First-principles data

compound	space group	system	method	remark	result	expt.
LuSc<sub>3</sub>Mo<sub>2</sub>N<sub>6</sub>	C222	-	HSE	-	calculated least direct gap 1.59 eV	-
Ti<sub>6</sub>MnGe	Pmmn	-	r²SCAN	-	magnetic moment 0.00 μB per atom	-
PtHg	P6<sub>3</sub>/mmc	-	r²SCAN	-	formation energy 0.07 eV per atom	PtHg (P4/mmm): formation enthalpy -18.4 kJ/mol (quoted)
Ga<sub>2</sub>TeSe<sub>2</sub>	Cc	-	r2SCAN+rVV10	-	volume 26.7 Å³ per atom	Ga2TeSe2 (I41md): volume 28.26 Å³/atom (diffraction)
YPd<sub>4</sub>Ga<sub>3</sub>(11-20) surface	P6<sub>3</sub>/mmc	-	r²SCAN	-	surface energy 1.21 J/m²	-
Li<sub>3</sub>WO<sub>4</sub>(OH)	P6<sub>3</sub>mc	-	r²SCAN	-	density 3.30 g/cm³; energy above competing phases 39 meV/atom; cohesive energy 5.09 eV/atom	-
NbGe5	P1	-	r²SCAN	-	volume 19.7 Å³ per atom	-
KAu<sub>2</sub>As	I-42d	-	r2SCAN+rVV10	-	density 6.81 g/cm³; energy above competing phases 120 meV/atom; cohesive energy 3.15 eV/atom	-
Cs<sub>3</sub>Mn<sub>3</sub>InAsF<sub>9</sub>	C222	-	r²SCAN	-	magnetic moment 0.00 μB per atom	-
FeAlB<sub>4</sub>	P6/mmm	-	r²SCAN	-	largest atomic moment 2.78 μB; magnetisation 0.00 T; size of the spin polarisation at Fermi level 0.00 %; lead of parallel spins over the best other order -20 meV per magnetic atom	-
SrV4O10	P-1	-	r2SCAN+U	the magnetic order is undecided	magnetic moment 0.13 μB per atom	-
Ag<sub>2</sub>HfTiO<sub>5</sub>	P1	-	r²SCAN	-	volume 13.5 Å³ per atom	-
ScCrF<sub>5</sub>	P4/nmm	-	r2SCAN+U	-	calculated band gap 1.71 eV	-
SrCaHf<sub>2</sub>Ta<sub>4</sub>O<sub>12</sub>	Pmm2	-	r2SCANh	-	calculated band gap 0.29 eV	-
Ni<sub>2</sub>Cr<sub>2</sub>Se<sub>5</sub>	I4/mmm	-	r2SCAN+rVV10	-	volume 18.9 Å³ per atom	-
SmMo2Fe10	Immm	-	r²SCAN	4f moments left out	magnetic moment 1.79 μB per atom	SmMo2Fe10 (ThMn12 type, I4/mmm): saturation moment per atom 0.8062 μB (293 K)
Zr<sub>3</sub>O<sub>2</sub>	Cm	-	r²SCAN	-	volume 14.7 Å³ per atom	-
NaCu<sub>2</sub>O<sub>2</sub>	C2/m	transition: Néel	HSE06 fit to orders	-	mean-field Néel temperature by the fit to orders in HSE06 45 K; Curie-Weiss temperature by the fit to orders in HSE06 40 K; magnon bandwidth by the fit to orders in HSE06 45 meV; magnon speed by the fit to orders in HSE06 2.3 km/s	-
HfWO4	P21	-	r2SCAN+U	the magnetic order is undecided	magnetic moment 0.33 μB per atom	-
Zn<sub>3</sub>O<sub>2</sub>	P3m1	-	r²SCAN	-	magnetic moment 0.00 μB per atom	-
MgAl<sub>2</sub>SiO<sub>6</sub>	Cmcm	-	r²SCAN	-	calculated least direct gap 5.32 eV	-
YTi<sub>15</sub>O<sub>24</sub>	R-3	-	r2SCAN+U	-	formation energy -3.19 eV per atom	-
Ti2Mn3CoGa2	Pn-3m	-	r²SCAN	-	volume 13.6 Å³ per atom	-
HfTi<sub>4</sub>Mn<sub>2</sub>(01-15) surface	R-3m	-	r²SCAN	-	surface energy 1.84 J/m²	-